crystal  symmetry  system  functional  remark  result  lab value
rhombohedral tungsten disulfide  -  nanosheet, layer count 2  PBE0@PBE  doubtful  ionization potential 5.79 eV  WS2 (R3m): ionisation energy = 5.74 eV (film, 1 layer)
Al12 Mo1  No. 204  neutral aluminum monovacancy, 26-atom simulation cell  GGA-PBE  -  density of states within about 0.4 eV of the Fermi level 0.428 states/eV per atom  -
Al4 Ga1 P5  No. 44  (100) surface plane, 7.8 Å thick  HSE06@PBE  -  computed smallest direct gap 2.207 eV  -
AlGa2N3  Imm2  neutral Al vacancy, 30-atom cell, from the pure elements  SevenNet-0+D3(BJ) (machine-learned potential)  -  defect formation energy 9.90 eV  -
WMoSe4  P-6m2  neutral Mo vacancy, under +0.75% of biaxial strain in the (0001) plane, 24-atom cell  PBE+D3(BJ)  -  mean outward shift of the defect site's first shell of neighbours -0.060 Å; largest shift of a host atom 0.060 Å  -
SnPbSTe  Cm  (010) surface, 8.8 Å film  PET-MAD-S 1.6 (machine-learned potential)  -  surface energy 0.19 J/m²  -
C2 Si1 Ti1  No. 186  neutral antisite silicon on the carbon sublattice (next to 3 Si and 1 Ti), 32-atom simulation cell  GGA-PBEsol  -  computed widest gap near the Fermi level 0.280 eV; computed gap between filled and empty levels 0.280 eV  -
Hf1 N2 Ti1  No. 123  -  PET-OMAD-S (machine-learned potential)  -  energy of formation -1.92 eV per atom  -
LaCe2Ir9  R3m  -  PET-OMat-S (machine-learned potential)  -  bulk modulus 193 GPa  -
WCrSi4  C2/m  (010) surface, 9.4 Å film  MACE-MPA-0 (machine-learned potential)  -  surface energy 2.25 J/m²  -
diyttrium carbide electride  -  (11-20) surface plane, 10.7 Å thick  r2SCAN+rVV10  -  density of states within about 0.2 eV of the Fermi level 0.816 states/eV per atom  -
Cu5 W1  No. 182  (10-10) surface plane, 11.7 Å thick  revPBE  -  density of states within about 0.2 eV of the Fermi level 0.830 states/eV per atom  -